- ordered Sr$_{0.5}$Ca$_{0.5}$TiO$_{3}$ [I$\bar{4}$2m, tetragonal]: PBE0 calculated lowest direct band-gap energy E$_{dir}$ 4.377 eV
- ScAl$_{5}$N$_{6}$(010) surface [C2/m, monoclinic], 13.2 Å thick layer: vdW-DF-cx calculated lowest direct band-gap energy E$_{dir}$ 0.962 eV
- hexagonal GaP(10$\bar{1}$0) surface, 6.6 Å thick layer: PBE0@PBE calculated lowest direct band-gap energy E$_{dir}$ 3.055 eV; vs measured: GaP (P63mc): band gap 2.19 eV (nanostructure, film, 10 K, photoluminescence excitation)
- HfO$_{2}$(010) surface [P2$_{1}$2$_{1}$2, orthorhombic], 10.3 Å thick layer: HSE06@PBE calculated lowest direct band-gap energy E$_{dir}$ 3.929 eV; vs measured: bulk HfO2 (monoclinic, P21/c): smallest direct gap 5.61 eV (powder, 300 K, diffuse reflectance)